First-principles data

| Formula | Space group | System | Method | Remark | Result | expt. |
|---|---|---|---|---|---|---|
| Cu2MnI4 | I-42m | - | DFT-PBEsol | - | calculated density 5.412 g/cm3; nearest-neighbor distance averaged over all atoms 2.589 Å; a 5.970 Å; lattice parameter c 11.88 Å; mean Mn-site bond distance (CN = 4) 2.659 Å | - |
| BaRh2Sn | R-3m | - | MACE-MPA-0 (machine-learned potential) | - | volume 26.1 A^3/atom | - |
| SrCuSi | P4/nmm | fixed SrIrSi cell | DFT-r2SCAN | - | ρab (phonon-limited, 300 K) 31.80 uOhm cm; c-axis electron-phonon resistivity at 300 K 77.36 uOhm cm; dimensionless electron–phonon coupling λel-ph 0.410; 300 K electron mean free path 5.609 nm | - |
| IrPtAl2 | Cmme | on the lattice of IrCuAl2 | LDA (VWN) | - | mean density of states in a window of roughly ±0.2 eV centred on EF 0.428 states/eV per atom | - |
| InGeCrF6 | P3 | on the lattice of InSnCrF6 | LDA+U+SOC | - | highest spin moment of any atom 2.959 Bohr magnetons; maximum on-site orbital magnetic moment (absolute value) 0.052 Bohr magnetons | - |
| MgTa2O6 | P42/mnm | +3% biaxial strain in the (001) plane | DFT-r2SCAN | - | ε⊥ (normal to the (001) plane) -1.564 % | - |
| ordered Zn0.5Cd0.5S | P4/mmm | - | SevenNet-0 (machine-learned potential) | - | highest phonon frequency at q = 0 for the cell used in the calculation 253.3 cm^-1 | - |
| ordered CaCu2Se0.5S1.5 | Cm | - | SevenNet-l3i5+D3(BJ) (machine-learned potential) | - | enthalpy of formation -0.98 eV atom⁻¹ | - |
| MnZnP2O7 | C2 | - | HISS | - | reciprocal of the direction-averaged inverse hole effective mass 1.426 m_0; highest spin moment of any atom 4.449 Bohr magnetons | - |
| CsZnP | P63/mmc | - | MACE-MPA-0 (machine-learned potential) | - | C44 19.36 GPa; Poisson's ratio (Voigt–Reuss–Hill average) 0.207; speed of sound (longitudinal, polycrystalline) 3.919 km s⁻¹; polycrystalline shear wave velocity 2.381 km s⁻¹; θD from the mean sound velocity 252.6 K | - |
| CaSnSb2O8 | Cmmm | - | DFT-r2SCAN | - | enthalpy of formation -1.92 eV atom⁻¹ | - |
| MgSiO3 | R32 | - | PET-OMat-S (machine-learned potential) | without LO-TO splitting | ω_max(Γ) 803 cm^-1 | MgSiO3 (R-3): highest zone-centre phonon = 802 cm⁻¹ (powder, 293 K, Raman spectroscopy) |
| CdSrBiAsO6 | R3 | - | DFT-r2SCAN | - | calculated direct gap Eg,dir 2.994 eV | - |
| fluorite-type strontium chloride | - | uniaxial [110] strain of -2.4%, laterally clamped | rev-vdW-DF2 | - | calculated direct gap Eg,dir 5.390 eV | unstrained SrCl2 (Fm-3m): band gap = 7.5 eV (Cl K and L2) |
| CaY2O4 | Cmcm | - | DFT-r2SCAN | - | calculated density 4.744 g/cm3; nearest-neighbor distance averaged over all atoms 2.251 Å; a 3.299 Å; unit cell dimension b 10.99 Å; lattice parameter c 10.88 Å; mean Y-site bond distance (CN = 6) 2.288 Å | - |
| L12 TiPd3 | - | - | DFT-HSE06 | - | volume 14.7 A^3/atom | volume = 13.94 Å³/atom (diffraction) |